At the PBEsol level, MoIrSiGe [Pmm2, #25] (remark: doubtful: it includes the strain energy of another functional's geometry) shows a formation energy of -0.2 eV/atom.
At the PBEsol level, NaMgBO3 [C2/c, #15] shows a formation energy of -2.4 eV/atom.
According to PBEsol, CoPtSi4 [R-3m, #166] has a formation energy of -0.5 eV/atom.
According to LAK, ordered Ge0.25Si0.75 [P3m1, #156] has a formation energy of 0.0 eV/atom.
According to PBEsol, ZrGe4SiN8 [C2/m, #12] (remark: doubtful: it includes the strain energy of another functional's geometry) has a formation energy of -0.4 eV/atom.
At the rev-vdW-DF2 level, WTiP2I2 [P-6m2] shows a formation energy of 0.1 eV/atom.
At the PBE level, Na2Au2TeSe [Amm2] shows a formation energy of -0.5 eV/atom.
According to PBE, AgPtAu2 [P-6m2, #187] has a formation energy of 0.0 eV/atom.
At the PBE level, Al3AsSb2 [P3m1] shows a formation energy of -0.3 eV/atom.
According to PBE, La2Mn3FeSi4 [P-4m2, #115] has a formation energy of -0.5 eV/atom.
According to PBEsol+D3(BJ), ordered In0.5Ga0.5Se [P-6m2, #187] (remark: doubtful: it includes the strain energy of another functional's geometry) has a formation energy of -0.4 eV/atom.
According to LDA, ordered In0.5Ga0.5S [I4/mcm, #140] (initially I4/mcm) (remark: doubtful: it includes the strain energy of another functional's geometry) has a formation energy of -0.6 eV/atom.
According to RPBE, zinc tin trioxide (ZnSnO3) [R32, #155] (remark: doubtful: it includes the strain energy of another functional's geometry) has a formation energy of -1.3 eV/atom.
At the TPSS level, ordered Si0.5Ge0.5 [Cm, #8] (remark: doubtful: it includes the strain energy of another functional's geometry) shows a formation energy of 0.0 eV/atom.
According to r2SCAN, Hf3VO8 [P-4m2, #115] (remark: doubtful: it includes the strain energy of another functional's geometry) has a formation energy of -3.4 eV/atom.
According to SevenNet-0 (machine-learned potential), ordered Sc0.5Al0.5N [R-3m, #166] has a formation energy of -1.5 eV/atom.
At the PBEsol level, scandium monosilicate (Sc2SiO5) [Cmc2_1, #36] shows a formation energy of -3.2 eV/atom.
At the LDA level, rhombohedral lanthanum orthoferrite (in the ferromagnetic phase) (remark: doubtful: it includes the strain energy of another functional's geometry) shows a formation energy of -2.7 eV/atom. As measured, LaFeO3 (Pnma) has a formation enthalpy of -1374 kJ/mol (298 K).
At the PBEsol level, hexagonal tungsten silicide [P6_222, #180] shows a formation energy of -0.4 eV/atom. Experiment gives WSi2 (tetragonal, I4/mmm) a formation enthalpy of -0.324 eV/atom.
According to PBE+U, LiScVO4 [Imma, #74] has a formation energy of -3.0 eV/atom.
At the SevenNet-l3i5 (machine-learned potential) level, Pd2Ni2SiGe3 [Pm] shows a formation energy of -0.4 eV/atom.
According to rev-vdW-DF2, PbCaTi2O6 [P4/mmm, #123] (remark: doubtful: it includes the strain energy of another functional's geometry) has a formation energy of -2.9 eV/atom.
According to PBE, TaPbS2 [P63/mmc] has a formation energy of -0.9 eV/atom.
At the MACE-MPA-0 (machine-learned potential) level, Ir6PtNi [P-6m2, #187] shows a formation energy of 0.1 eV/atom.